Compound	Symmetry	Case	Theory	Remark	Result	lab value
Fe2Mn3Pd4	C2/m	-	PBEsol+DMFT	not the ground state	largest long-lived d-shell local moment in the paramagnetic state 3.794 μB; highest instantaneous on-site magnetic moment of the d electrons 3.902 μB	-
Rb3AlF6	I4/mmm	-	PBEsol	-	calculated VBM–CBM gap 5.58 eV	-
ordered InAs0.875Sb0.125	P-4m2	+2.4% (001) biaxial strain	GFN1-xTB (tight binding)	-	mean atomic volume 29.2 A^3/atom	-
InGa2Al3N6	P3m1	-0.75% biaxial strain in the (0001) plane	PBE0@PBE	-	calculated minimum direct band gap 2.976 eV	-
Mn3Mg3Se2Te4	Cm	-	PBEsol	-	orientationally averaged effective hole mass (harmonic average) 0.352 mₑ; maximum site-projected spin moment 4.283 μB	-
RhNiCuAl	Pmmm	-	r²SCAN	-	mean atomic volume 12.2 A^3/atom	-
NbRuCoAl	F-43m	-	LAK	-	average DOS within approximately ±0.2 eV of the Fermi level 0.348 states/eV per atom; mean Fermi velocity ⟨vF⟩ 3.809 10⁵ m/s; electron spin polarization in an energy window around EF 99.33 %; maximum site-projected spin moment 1.428 μB	-
NiAuZn10	Imm2	-	vdW-DF3-opt1	-	average DOS within approximately ±0.4 eV of the Fermi level 0.240 states/eV per atom	-
ZnCu7	Fm-3m	-	PBEsol	-	bulk modulus B0 157 GPa	-
Rb2K2AgAuP2	Pm	+1.5% (010) biaxial strain	r²SCAN	-	mean atomic volume 30.2 A^3/atom	-
MnCo5Ga2	I4/mmm	-	PBEsol+SOC	-	average DOS within approximately ±0.2 eV of the Fermi level 0.825 states/eV per atom; maximum site-projected spin moment 2.819 μB; magnitude of the largest atomic orbital magnetic moment 0.069 μB	-
RuCoNi2Al6	P3m1	-	PBEsol	-	bulk modulus B0 146 GPa	-
Ti5Co3	P4/mmm	-	LDA	doubtful: the result may owe much to the strain of another method's geometry	electron spin polarization in an energy window around EF -0.34 %; maximum site-projected spin moment 0.305 μB	-
SnHg5S3Te3	Cm	-	PBEsol	-	heat of formation -0.12 eV/atom	-
RbLiSnF6	P312	-	HSE06	-	conduction-band effective mass 0.72 mₑ	-
WMo2S2Te4	P3m1	+2% strain applied along the [11-20] axis	r²SCAN+D3(BJ)	-	average strain perpendicular to the loading direction -0.381 %	-
ZnTiCl6	R-3	-	PET-MAD-S 1.6 (machine-learned potential)	-	bulk modulus B0 33 GPa	-
tetragonal yttrium disilicide	-	+3.6% (001) biaxial strain	r²SCAN-L	-	mean atomic volume 19.2 A^3/atom	unstrained YSi2 (P6/mmm): volume = 17.53 Å³/atom (diffraction)
lithium orthoantimonate	C2/m	-	r²SCAN	-	mean atomic volume 9.4 A^3/atom	Li3SbO4 (P2/c): volume = 9.49 Å³/atom (293 K, diffraction)
HfTi3Si2C6	P3m1	+2.4% uniaxial strain along [11-20], other dimensions held	PBEsol	-	strain energy Es 5.693 meV atom⁻¹; uniaxial stress (+ tensile, − compressive) 6.561 GPa	-
Ca2MnO3	Immm	-	LDA	doubtful: it includes the strain energy of another functional's geometry	heat of formation -2.63 eV/atom	-
MgHf2Ni4Al	P-3m1	+1% biaxial strain parallel to (10-10), zero out-of-plane strain	r²SCAN	-	average nearest-neighbor distance 2.525 Å; minimum distance from Ni to its nearest neighbors 2.472 Å; longest center-to-vertex distance in the Ni coordination polyhedron 2.821 Å	-
TiMoCo6	Fm-3m	-	PBEsol	-	VRH Poisson's ratio 0.260; longitudinal sound speed in the polycrystalline material 7.090 km s⁻¹; polycrystalline transverse sound velocity 4.036 km s⁻¹; Debye temperature (elastic) 600.9 K	-
Cd2Zn4S5Te	P3	-4.5% (0001) biaxial strain	evGW0@r²SCAN	-	calculated VBM–CBM gap 2.82 eV	-
SmNiRuGe2	I-4m2	-	PBEsol+U	doubtful: the cell isn't fully relaxed	mean atomic volume 17.6 A^3/atom	-
Li3WO3H3	R3	-	PBEsol	-	mean atomic volume 9.9 A^3/atom	-
CaNb2S6	C2/m	-2% strain applied along the [100] axis	HSE06	-	unit-cell parameter a 11.69 Å; lattice parameter b 4.628 Å; unit cell dimension c 8.834 Å; crystallographic density Dx 3.189 g/cm³; average nearest-neighbor distance 2.352 Å; minimum distance from Nb to its nearest neighbors 2.243 Å	-
α-UCdO4	-	-	LDA	-	orientationally averaged effective hole mass (harmonic average) 1.398 mₑ	-
Mn2InGe	P4/mmm	-	PET-OMat-S (machine-learned potential)	-	bulk modulus B0 79 GPa	-
CsGeSbI6	P-31m	-	HSE06	-	mean atomic volume 49.0 A^3/atom	-
ordered MgGeP1.5As0.5	Pm	-3% strain applied along the [001] axis	SevenNet-0 (machine-learned potential)	-	mean atomic volume 23.3 A^3/atom	-
RuNi5	Amm2	+2.4% (010) biaxial strain	PBEsol	-	mean atomic volume 11.3 A^3/atom	-